First-principles data

## MoS4W (No. 187), +3% (0001) biaxial strain
r²SCAN+D3(BJ) results
energy relative to the unstrained cell: 28.24 meV/atom
mean in-plane stress, positive in tension: 8.177 GPa

## paramontroseite O2V (No. 62), [001]–[100] shear strain: +3.6%
HISS results
net moment: 0.3 μB per atom

## Co3In2B2 (Cmmm)
r²SCAN+rVV10 results
net moment: 0.4 μB per atom

## Hf2Y (No. 166)
MACE-MPA-0 (machine-learned potential) results
elastic constant C44: 39.74 GPa
Poisson's ratio (Hill average): 0.290
longitudinal speed of sound in a polycrystal: 3.698 km/s
transverse speed of sound in a polycrystal: 2.011 km/s
elastic Debye temperature: 228.3 K

## EuFMnSb (No. 59), at 1.5 GPa
HSE06 hybrid DFT results
theoretical band gap: 1.2 eV

## Ti2InC (P63/mmc), -2.25% uniaxial strain along [0001], other dimensions held
PET-OMat-S (machine-learned potential) results
remark: without LO-TO splitting
top optical phonon: 639 cm⁻¹

## Ta7Ti (No. 123), with the lattice vectors of TiMo7
r2SCAN meta-GGA results
remark: without LO-TO splitting
top optical phonon: 257 cm⁻¹

## rock-salt CTi (No. 225)
r2SCAN meta-GGA results
density of states within about 0.2 eV of the Fermi level: 0.127 states/eV per atom

## As3Cd2SbSn2 (No. 5)
GGA-PBEsol results
bulk modulus: 51 GPa

## In2TaTi3 (No. 164)
GGA-PBEsol results
resistivity at 300 K: 45 μΩ cm

## Co2GeSn3 (No. 224)
DFT-LDA results
energy of formation: -0.1 eV per atom

## Sr2HfSe4 (Pbam)
GGA-PBEsol results
remark: doubtful
mean electronic relative permittivity: 7.407
long-wavelength refractive index (mean over directions): 2.722

## CdK2NiS4Sr (No. 8)
HSE06 hybrid DFT results
largest spin moment on one atom: 1.560 μB

## CdI2-type SiS2 (P-3m1), -0.5% uniaxial strain along [11-20]
HSE06+D3 results
theoretical band gap: 2.2 eV

## OsTlOCl4 (C2/m), +1% biaxial strain in the (100) plane
r²SCAN+rVV10 results
density of states within about 0.2 eV of the Fermi level: 0.436 states/eV per atom
energy relative to the unstrained cell: 2.411 meV/atom
mean in-plane stress, positive in tension: 1.712 GPa

## Co2FeRuSc2Zr2 (No. 107), +2.4% (001) biaxial strain
HSE06 hybrid DFT results
lowest optical phonon at the zone centre (negative if imaginary): 120.3 cm⁻¹

## Ba2MgCaSe4 (P2/m)
r2SCAN meta-GGA results
mean electron mass: 0.43 electron masses

## wurtzite CSi, +1% [11-20] uniaxial strain, lateral dimensions fixed
SCAN results
theoretical band gap: 2.7 eV
experimental value: unstrained CSi (2H, P63mc): band gap = 3.2 eV

## Al2I6Sn (No. 146)
rVV10 results
volume: 40 Å³ per atom

## CLaMgTi2 (No. 123)
r²SCAN+SOC results
remark: doubtful: the cells may be in different spin or electronic states, so their differences needn't come from the stated change
density of states within about 0.2 eV of the Fermi level: 1.089 states/eV per atom

## In4AsPSb2 (I-4), +1% uniaxial strain along [001]
r2SCAN meta-GGA results
volume: 31 Å³ per atom

## Hg2Pb2SSeTe2 (No. 35)
GGA-PBEsol results
energy of formation: -0.1 eV per atom

## L10 NiPt
LDA (VWN) results
density of states within about 0.2 eV of the Fermi level: 1.740 states/eV per atom
mean Fermi velocity: 2.890 10⁵ m/s
spin polarisation near the Fermi level: -33.71 %
largest spin moment on one atom: 0.617 μB
experimental value: Ni0.5Pt0.5 (alloy, Fm-3m): ordered moment = 0.28 μB (for Ni, magnetic diffuse neutron scattering)

## CuPd2Sn4 (No. 166), [0001]–[1-100] shear strain: +1.8%
GGA-PBEsol results
remark: without LO-TO splitting
top optical phonon: 222 cm⁻¹